Computed values

According to r2SCAN+rVV10, V2SSe3 in Pmn21 (remark: doubtful: the average over energy may be far from the value at the Fermi level itself, and can even change the other way) has a density of states within about 0.4 eV of the Fermi energy of 0.495 states/eV per atom.

According to PBEsol, praseodymium(III) oxide in P3̄m1, No. 164 (-2.4% biaxial strain parallel to (112̄0)) has an a of 3.736 Å, a c lattice constant of 5.717 Å, a crystal density of 7.745 g/cm³, an average nearest-neighbor distance ⟨dNN⟩ of 2.317 Å, a minimum first-shell distance around O of 2.270 Å and a first-shell O bond distance (max.) of 2.617 Å. Measurements on unstrained Pr2O3 (A-type (hexagonal La2O3 type), P-3m1) find a = 3.85, c = 6 Å. Measurements on unstrained Pr2O3 (hexagonal, P-3m1) find a density of 7.07 g/cm³.

According to HSE06, As₃GaIn₅P₃ in Cm, No. 8 has a computed smallest valence-to-conduction band gap at the same k-point of 0.952 eV.

At the HSE06 level, Al₃Ca₃O₁₄SbSn₂ in P321, No. 150 shows a computed smallest valence-to-conduction band gap at the same k-point of 4.478 eV.

According to HSE06+D3, S₄SeTi in P2/m, No. 10 (-2.4% biaxial strain parallel to (100)) has an a of 5.899 Å, a lattice parameter b of 3.365 Å, a c lattice constant of 5.936 Å, a crystal density of 3.595 g/cm³, an average nearest-neighbor distance ⟨dNN⟩ of 2.401 Å and a minimum first-shell distance around Se of 2.424 Å.

At the r2SCAN level, O₄Sn₂Ti in P4₂/mbc, No. 135 (-1.5% uniaxial deformation along [110]) shows an atomic volume of 15.3 Å³ per atom.

According to r2SCAN, HgPb₅Se₆ in C2/m, No. 12 has an E_form of -0.57 eV atom⁻¹.

At the HSE06 level, LaNi in Cmcm, No. 63 shows a density of states within about 0.2 eV of the Fermi energy of 0.662 states/eV per atom and a Fermi-surface average of vF of 4.571 10⁵ m/s.

According to r2SCAN, Al₂Ga₃InN₆ in R3, No. 146 (-3% biaxial strain parallel to (112̄0)) has an a of 5.484 Å, a c lattice constant of 15.13 Å, a crystal density of 5.697 g/cm³, an average nearest-neighbor distance ⟨dNN⟩ of 1.904 Å, a minimum first-shell distance around In of 2.098 Å and a first-shell In bond distance (max.) of 2.118 Å.

At the SCAN+rVV10 level, MoS₈TiW₂ in P3m1, No. 156 shows a computed bandgap energy of 0.00 eV.

According to r2SCAN+rVV10, GeInSbTe₄ in Cm, No. 8 (using the GeBiSbTe₄ cell parameters) has a density of states within about 0.4 eV of the Fermi energy of 0.238 states/eV per atom.

At the HSE06 level, B₈MnRe in P2/m, No. 10 shows a computed bandgap energy of 0.00 eV.

According to PBEsol, Hg₃MnSe₄ in P4̄3m, No. 215 (+1% biaxial strain in (111), no Poisson relaxation) (remark: doubtful: the differences between the cells may be largely numerical noise or rounding) has an atomic orbital magnetic moment (most magnetic element) of 0.012 μ_B.

At the r2SCAN level, Ag₃Co₃NiRu in P1, No. 1 (ordered P1 structure with 43% unlike-atom pairs) (remark: doubtful: it relaxed to a cell whose proportions differ from the given one's by over 8%) shows an atomic volume of 13.8 Å³ per atom.

At the r2SCAN level, Cu₃NbSe₃Te in R3m, No. 160 shows an E_form of -0.55 eV atom⁻¹.

At the r2SCAN level, VFe2Sn3 in Cmmm shows an E_form of 0.05 eV atom⁻¹.

At the HSE06+D3 level, AlGa₇Se₇Te in P3m1, No. 156 (under an applied pressure of 4 GPa) shows a computed bandgap energy of 1.15 eV.

According to DD-PBE0, SnSi3O8 in Cmmm has a computed smallest valence-to-conduction band gap at the same k-point of 6.283 eV.

According to r2SCAN, Nb2Co3Cu in R-3m has an atomic volume of 12.7 Å³ per atom.

According to PBEsol, Hg₃MgSe₂Te₂ in Cmmm, No. 65 has a computed bandgap energy of 0.00 eV.

According to r2SCAN, ordered In₀.₄Ga₀.₆N in R3m, No. 160 (+1% [112̄0] uniaxial strain, lateral dimensions fixed) has an E_strained − E_unstrained of 1.044 meV per atom and a σ (uniaxial, tension positive) of 2.791 GPa.

According to r2SCAN, O₃SSi₂ in C2, No. 5 (ordered C2 structure with 54% unlike-atom pairs) has an atomic volume of 16.6 Å³ per atom.

According to r2SCAN+rVV10, Ag₆Cu in R3̄, No. 148 has an atomic volume of 16.2 Å³ per atom.

At the r2SCAN level, Ag₃Ni₆PdSn₂ in P3̄m1, No. 164 shows a crystal density of 10.09 g/cm³, an average nearest-neighbor distance ⟨dNN⟩ of 2.594 Å, an a of 4.287 Å, a c lattice constant of 10.54 Å and a mean first-shell distance ⟨R⟩ for the Ag site of 2.763 Å.

At the PBEsol level, AlRe₄W in F4̄3m, No. 216 shows an atomic volume of 15.6 Å³ per atom.

According to PBEsol, Fe2Ru4InGa in P4/mmm has a computed bandgap energy of 0.00 eV.

At the MACE-MPA-0 (machine-learned potential) level, Co5Pt2PdNi2 in P4/mmm shows an E_form of 0.01 eV atom⁻¹.

At the MGGAC level, FeNi₄V in Cmmm, No. 65 (using the VFePd₄ cell parameters) shows a total magnetic moment per atom of 0.42 μ_B/atom.

According to MACE-MPA-0 (machine-learned potential), beryllium oxide in P4₂/mnm, No. 136 (-3% [100] uniaxial strain, lateral dimensions fixed) has an E_strained − E_unstrained of 7.359 meV per atom and a σ (uniaxial, tension positive) of -11.19 GPa.

According to PBEsol, C₃TaTi₃ in Cmcm, No. 63 has a density of states within about 0.4 eV of the Fermi energy of 0.359 states/eV per atom.

According to r2SCAN+rVV10, β-tin selenide (-1% uniaxial deformation along [001]) has an atomic volume of 26.4 Å³ per atom. In experiments on unstrained SnSe (Fm-3m), the volume is 27.27 Å³/atom (diffraction).

At the SCAN level, Fe₁₃Ga₃ in Amm2, No. 38 (under an applied pressure of 10 GPa) shows a density of states within about 0.4 eV of the Fermi energy of 0.530 states/eV per atom, a spin polarization P close to the Fermi level of -30.41 % and a largest atomic spin magnetic moment of 2.619 μ_B.